First-principles data

| formula | space group | method | remark | result | measured |
|---|---|---|---|---|---|
| B1 dysprosium monoarsenide | - | vdW-DF-cx | 4f levels left out | calculated band-gap energy 0.00 eV | - |
| Na2Ga2GeS6 | Fdd2, no. 43 | r2SCAN-L | - | formation energy from the elements -0.93 eV atom⁻¹ | - |
| iridium triarsenide | Im-3, no. 204 | AM05 | - | cell length a 8.471 angstrom | a = 8.467 Å (skutterudite, 298 K) |
| Ag5SbS4 | Cmc21 | DFT (PBE) | - | cell volume per atom 22.3 Å³ per atom | volume = 21.06 Å³/atom (diffraction) |
| Tl2CeP2S7 | P21/c, no. 14 | DFT (PBEsol) | - | formation energy from the elements -0.72 eV atom⁻¹ | - |
| barium dihydride | Pnma, no. 62 | HSE06+D3 | - | calculated band-gap energy 3.71 eV | - |
| α-manganese(II) molybdate | - | r2SCAN0 | - | calculated smallest direct band-gap energy E_g,dir 4.89 eV | - |
| Tl2Hg3S4 | C2/c, no. 15 | revPBE | it relaxed far from the starting structure | formation energy from the elements -0.17 eV atom⁻¹ | - |
| B2 IrAl | - | DFT (PBE) | - | formation energy from the elements -0.94 eV atom⁻¹ | formation enthalpy = -185.5 kJ/mol (powder, direct synthesis calorimetry) |
| face-centered cubic nickel | - | r2SCAN+D3 | - | C33 324 GPa; C44 156 GPa; C66 156 GPa | C44 = 118.5 GPa (298 K) |
| strontium bismuth niobium oxide | Cmc21, no. 36 | r2SCAN meta-GGA | without LO-TO splitting | highest optical phonon frequency at Γ 885 cm⁻¹ | - |
| ZrTe3O8 | Ia-3, no. 206 | r2SCAN+D3 | - | calculated smallest direct band-gap energy E_g,dir 4.25 eV | - |
| NiSO4·H2O | C2/c | PBEsol, Reuss's bound, as under hydrostatic pressure | - | B_0 64 GPa | bulk modulus = 60 GPa (monoclinic kieserite type (alpha), high-pressure crystallography) |
| PbO-type ferrous telluride | - | AM05 | - | cell volume per atom 21.8 Å³ per atom | FeTe (P63/mmc): volume = 17.67 Å³/atom (diffraction) |
| aluminium trichloride | C2/m, no. 12 | DFT (PBEsol) | - | formation energy from the elements -1.61 eV atom⁻¹ | formation enthalpy = -705.5 kJ/mol (monoclinic, D0_15 type, 298 K) |
| wurtzite InN | P63mc | revPBE | - | formation energy from the elements 0.23 eV atom⁻¹ | formation enthalpy = -4.8 kcal/mol (298 K) |
| Bi12SiO20 | I23 | vdW-DF-cx | - | formation energy from the elements -1.45 eV atom⁻¹ | - |
| Y3Sc2Al3O12 garnet | - | vdW-DF3-opt2 | - | formation energy from the elements -3.64 eV atom⁻¹ | - |
| Ba2In2Se5 | Pbca | revPBE | - | cell length a 12.666 angstrom; unit-cell edge length b 14.090 angstrom; c 13.610 angstrom | a = 12.225, b = 13.657, c = 13.182 Å (diffraction, on the paper's own axes) |
| zinc-blende InP | F-43m | LAK | - | formation energy from the elements -0.48 eV atom⁻¹ | formation enthalpy = -0.39 eV/atom (298 K, thermochemical tables) |
| CaB6 | Pm-3m | r2SCAN0 | - | cell volume per atom 10.1 Å³ per atom | volume = 10.21 Å³/atom (diffraction) |
| K2PdSe10 | Pbam | B3LYP | it relaxed far from the starting structure | formation energy from the elements -0.47 eV atom⁻¹ | - |
| rhombohedral germanium(II) telluride | - | r2SCAN, corrected for spin-orbit coupling | - | formation energy from the elements -0.02 eV atom⁻¹ | formation enthalpy = -49.6 kJ/mol, or -0.257 eV per atom (at 298 K) |
| caustic potash | P21/c, no. 14 | rev-vdW-DF2 | - | cell volume per atom 13.6 Å³ per atom | volume = 14.04 Å³/atom (diffraction) |
| SmBiW2O9 | Pnma, no. 62 | DFT (PBEsol) | - | cell volume per atom 14.0 Å³ per atom | volume = 14.09 Å³/atom (293 K, diffraction) |
| zinc-blende ZnSe | F-43m | r2SCAN+D4 | - | low-frequency dielectric constant 9.3 | static permittivity = 9.2 (300 K) |
| chalcopyrite LiInTe2 | I-42d | DFT-LDA | - | formation energy from the elements -0.59 eV atom⁻¹ | - |
| phase II caesium nitrate | - | B3LYP | - | cell volume per atom 19.2 Å³ per atom | volume = 17.70 Å³/atom (diffraction) |
| Nb2AlC MAX phase | P63/mmc, no. 194 | vdW-DF2 | - | cell volume per atom 15.4 Å³ per atom | - |
| Mg7Si4O14(OH)2 | C2, no. 5 | revPBE | - | B_0 118 GPa | Mg1.75SiH0.5O4 (alloy, wadsleyite, Imma): bulk modulus = 153 GPa (single crystal, hydrous; K0' fixed at 4, single-crystal X-ray diffraction) |
| Cu3SbSe4 | I-42m, no. 121 | optB86b-vdW | - | B_0 63 GPa | - |
| CsCl-type caesium bromide | Pm-3m, no. 221 | RPBE | without LO-TO splitting | highest optical phonon frequency at Γ 37 cm⁻¹ | highest zone-centre phonon = 76.39 cm⁻¹ (measured phonon dispersion) |